Computed values

Task: estimate the SevenNet-0 (machine-learned potential) result for tetragonal Ca1 Cu2 Se4 Si1 (No. 121) (remark: doubtful: it relaxed to a cell whose proportions differ from the given one's by over 8%).
Answer: elastic constant C11 90.52 GPa, elastic constant C12 56.97 GPa, elastic constant C13 44.15 GPa, elastic constant C33 38.76 GPa and elastic constant C44 15.40 GPa

Task: estimate the optB88-vdW result for cubic Lu2 Ni1 Zn1 (No. 225).
Answer: density of states within about 0.2 eV of the Fermi level 0.513 states/eV per atom and mean Fermi velocity 5.053 10⁵ m/s

Task: estimate the SOGGA result for tetragonal Cs1 In2 K1 Pb2 (No. 99) ([100]–[001] shear strain: +1.12%) (remark: doubtful).
Answer: density of states within about 0.2 eV of the Fermi level 0.163 states/eV per atom

Task: estimate the LDA result for trigonal Ga2 Pt2 Rh1 (No. 164).
Answer: lowest optical phonon at the zone centre (negative if imaginary) 95.90 cm⁻¹

Q: What does HSE06 give for YSc2AlN4 (R-3m) (-0.8% biaxial strain in the (10-10) plane) (remark: without LO-TO splitting)?
A: The highest zone-center phonon is 711 cm⁻¹.

Task: estimate the PET-MAD-S 1.6 (machine-learned potential) result for tetragonal Ir1 Zr2 (No. 140).
Answer: volume 20.3 Å³ per atom

Task: estimate the r2SCAN result for triclinic Be1 P1 Sb3 Sn2 Zn1 (No. 1).
Answer: volume 27.4 Å³ per atom

Q: What does r2SCAN give for rhombohedral Cd1 S3 Se2 Zn4 (No. 160) (remark: without LO-TO splitting)?
A: The highest zone-center phonon is 336 cm⁻¹.

Q: What does BEEF-vdW give for tetragonal Ga1 In1 Te2 (No. 140) (uniaxially strained by -1.5% along [100], zero transverse strain) (remark: without LO-TO splitting)?
A: The highest zone-center phonon is 206 cm⁻¹.

Task: estimate the LDA result for trigonal Se1 Ta1 Te3 Zr1 (No. 156) ((0001) biaxial strain, ε∥ = +1%, ε⊥ = 0).
Answer: calculated band gap 0.00 eV

Q: What does optB88-vdW give for FeCo4Pd (P2/m)?
A: The density of states within about 0.2 eV of the Fermi level is 0.984 states/eV per atom, the spin polarisation near the Fermi level is -71.12 % and the largest spin moment on one atom is 2.698 μB.

Q: What does r2SCAN give for tetragonal Cd2 Cu1 O4 Zn1 (No. 111) (remark: doubtful: it relaxed to a cell whose proportions differ from the given one's by over 8%)?
A: The longitudinal speed of sound in a polycrystal is 4.329 km/s, the transverse speed of sound in a polycrystal is 1.925 km/s and the elastic Debye temperature is 276.1 K.

Task: estimate the r2SCAN result for monoclinic Li1 Ta2 (No. 11) (at 10 GPa).
Answer: volume 16.0 Å³ per atom

Q: What does r2SCAN give for EuRhGa (P4/nmm)?
A: The lowest optical phonon at the zone centre (negative if imaginary) is 76.85 cm⁻¹.

Q: What does r²SCAN+D3(BJ) give for trigonal Mo1 S3 Ta1 Te1 (No. 156)?
A: The lattice constant a is 3.320 Å, the lattice constant c is 12.79 Å, the density is 6.810 g/cm³, the mean distance to the nearest neighbour is 2.493 Å, the shortest distance from S to its first shell of neighbours is 2.431 Å and the longest distance from S to its first shell of neighbours is 2.439 Å.

Q: What does HSE06 give for CdZn4O5 (I-4m2)?
A: The calculated smallest direct gap is 1.899 eV and the hole mass (harmonic mean over directions) is 0.607 m_e.

Task: estimate the HSE06 result for rhombohedral Cd2 In1 O8 Sc3 (No. 166) (remark: doubtful: it includes the strain energy of another functional's geometry).
Answer: energy of mixing from CdIn2O4 and CdSc2O4 in the Fd-3m structure 15.39 meV/atom

In the lab, Co4 Mg1 Y1 (F-43m) shows an ordered moment of 1 μB (for Co, spontaneous magnetization per Co atom).
Q: What does LDA give for cubic Co4 Mg1 Y1 (No. 216)?
A: The density of states within about 0.2 eV of the Fermi level is 1.479 states/eV per atom, the spin polarisation near the Fermi level is -37.44 % and the largest spin moment on one atom is 0.595 μB.

Q: What does PBEsol give for CdHg2ZnTe4 (R3m)?
A: The volume is 32.7 Å³ per atom.

In the lab, unstrained SiC (15R, R3m) shows a highest zone-centre phonon of 965 cm⁻¹ (Raman).
Q: What does PBEsol give for 15R-SiC (No. 160) (-1.6% axial strain in the [11-20] direction) (remark: without LO-TO splitting)?
A: The highest zone-center phonon is 930 cm⁻¹.

Task: estimate the OFR2 result for W2SiGe (Cmmm).
Answer: formation energy 0.38 eV per atom

Task: estimate the LDA result for monoclinic Cd1 Cu2 S2 Si1 Te2 (No. 5) (+1% axial strain in the [001] direction).
Answer: energy relative to the unstrained cell 0.355 meV/atom and uniaxial stress, positive in tension 0.518 GPa

Q: What does PBEsol give for cubic Cu2 Mg1 Y1 (No. 225)?
A: The density of states within about 0.2 eV of the Fermi level is 0.811 states/eV per atom, the mean Fermi velocity is 4.546 10⁵ m/s, the shear modulus (Hill average) is 24.14 GPa, the Young's modulus (Hill average) is 65.59 GPa, the elastic constant C11 is 109.9 GPa and the elastic constant C12 is 61.13 GPa.

Task: estimate the OFR2 result for tetragonal Cu4 Mg1 P2 (No. 136) (biaxially strained by -2.4% in the (001) plane).
Answer: density of states within about 0.4 eV of the Fermi level 0.146 states/eV per atom

Task: estimate the BEEF-vdW result for rhombohedral Au1 Ga1 Ni1 Sr1 (No. 160).
Answer: volume 22.5 Å³ per atom

Task: estimate the r2SCAN result for orthorhombic Ge4 Hf1 Ta4 Ti2 Zr1 (No. 38).
Answer: volume 17.8 Å³ per atom

Q: What does r2SCAN give for cubic Rh1 Ru3 (No. 221)?
A: The formation energy is 0.08 eV per atom.

Task: estimate the r²SCAN+rVV10 result for triclinic Pd1 Pt1 S8 Sn2 (No. 2).
Answer: hole mass (harmonic mean over directions) 0.653 m_e

Q: What does GFN1-xTB (tight binding) give for orthorhombic Ge3 Si1 (No. 51)?
A: The lowest optical phonon at the zone centre (negative if imaginary) is 53.24 cm⁻¹.

Task: estimate the HSE06 result for ZrCu2Zn (Fm-3m).
Answer: formation energy -0.24 eV per atom

Q: What does MACE-MPA-0 (machine-learned potential) give for Na3Pd (I4/mmm)?
A: The volume is 23.2 Å³ per atom.

Task: estimate the PET-OMat-S (machine-learned potential) result for monoclinic Ag2 Al2 Cu1 Pt1 (No. 5).
Answer: lowest optical phonon at the zone centre (negative if imaginary) 35.91 cm⁻¹